Computed values

rhombohedral YCo₁₂B₆ (R-3m, no. 166) by PBE => net magnetization 0.37 μB per atom [expt.: saturation moment per atom = 0.342 μB (SrNi12B6 type, 4.2 K)]
monoclinic VBrCl (Cm, no. 8), uniaxial [100] strain of +0.5% by PBE+D3(BJ) => net magnetization 0.00 μB per atom
rhombohedral AgCrSeTe (R3m, no. 160), (0001) biaxial strain, ε_∥ = +3%, ε_⊥ = 0 by r2SCAN => net magnetization 0.75 μB per atom
tetragonal FeCo₂Pt₃Ni₂ (P4mm, no. 99) by PBEsol => net magnetization 1.06 μB per atom
tetragonal W₂CoAl₅ (P4/mmm, no. 123) by AM05 => net magnetization 0.20 μB per atom
pyrochlore Cd₂Re₂O₇ by WC => net magnetization 0.07 μB per atom
VW3S7Se (P3m1), on the lattice of NbW3S7Se by rev-vdW-DF2 => net magnetization 0.06 μB per atom
H4FeO2Cl2 (C2/m), +0.5% biaxial strain in the (010) plane by PBEsol+U => net magnetization 0.44 μB per atom [expt.: unstrained H4FeO2Cl2 (C2/m): saturation moment per atom = 0.4722 μB (in a saturating field, 4 K, static-field magnetization)]
kieserite-type H₂CoSeO₅ by RPBE+U => net magnetization 0.33 μB per atom
tetragonal MnFePtPd (P4mm, no. 99) by LDA (remark: not the ground state) => net magnetization 1.79 μB per atom
RbFe2Bi2 (I4/mmm), spins alternating (001) planes by r2SCAN => net magnetization 0.00 μB per atom
orthorhombic MnZnTiO₄ (Imma, no. 74), uniaxial [001] strain of -0.75% by PBE => net magnetization 0.70 μB per atom
rhombohedral LaBiFe₂O₆ (R32, no. 155), at 2.5 GPa by RPBE => net magnetization 0.64 μB per atom
tetragonal MnNi₃Al₂ (P4/mmm, no. 123), uniaxial [100] strain of -2.25% by r2SCAN => net magnetization 0.77 μB per atom
monoclinic NiIn₂F₈ (P2₁/c, no. 14) by r2SCAN => net magnetization 0.18 μB per atom
Heusler MnCo2Si (Fm-3m) by r2SCAN => net magnetization 1.25 μB per atom [expt.: saturation moment per atom = 1.25 μB (Heusler L2_1, low temperature magnetometry)]
orthorhombic FePd₂Ge₂ (Pmma, no. 51) by PBE => net magnetization 0.00 μB per atom
rhombohedral FeAu₂CdZn₄ (R-3m, no. 166) by PBEsol => net magnetization 0.29 μB per atom
rhombohedral RuFe (R-3m, no. 166) by r2SCAN (remark: not the ground state) => net magnetization 1.36 μB per atom
Fe3NiN (Pm-3m), -0.75% uniaxial strain along [110] by LDA => net magnetization 1.21 μB per atom [expt.: unstrained Fe3NiN (Pm-3m): saturation moment per atom = 1.43 μB (powder)]
orthorhombic iron digermanide (Fmmm, no. 69), strained +3% in shear between [100] and [001] by PBE => net magnetization 0.00 μB per atom
rhombohedral TiTaCo₈Cu₂ (R3m, no. 160) by vdW-DF-C09 => net magnetization 0.48 μB per atom
FeF3 (Pm-3m), -0.8% biaxial strain in the (001) plane by PBE+U => net magnetization 1.25 μB per atom
CuVS2 (P-3m1) by PBEsol (remark: not the ground state) => net magnetization 0.48 μB per atom
Fe5Co2PdNi2 (P4/mmm), +0.75% uniaxial strain along [001] by PBE => net magnetization 1.88 μB per atom
cubic bismuth manganese trioxide (Pm-3m, no. 221) by rev-vdW-DF2 => net magnetization 0.74 μB per atom [expt.: BiMnO3 (monoclinic distorted perovskite, C2/c): saturation moment per atom = 0.72 μB (ceramic, 5 K, magnetometry)]
orthorhombic MnFeCo₂Ni₄ (Pmm2, no. 25) by r2SCAN => net magnetization 1.55 μB per atom
orthorhombic FeCoNi₂ (Pmm2, no. 25), uniaxial [001] strain of -0.5% by PBE => net magnetization 1.43 μB per atom
tetragonal manganese(IV) oxide (P4₂nm, no. 102) by r2SCAN => net magnetization 0.00 μB per atom
monoclinic MnCoGeSi₁₁ (P2₁, no. 4) by PBE => net magnetization 0.00 μB per atom
orthorhombic Ba₂FeVO₆ (Pmm2, no. 25), uniaxial [100] strain of -1.6% by LDA => net magnetization 0.37 μB per atom
cubic ordered Mg₀.₅Zn₀.₅Ni (Fm-3m, no. 225), lattice fixed to that of MgNi₂Sn by PBEsol => net magnetization 0.00 μB per atom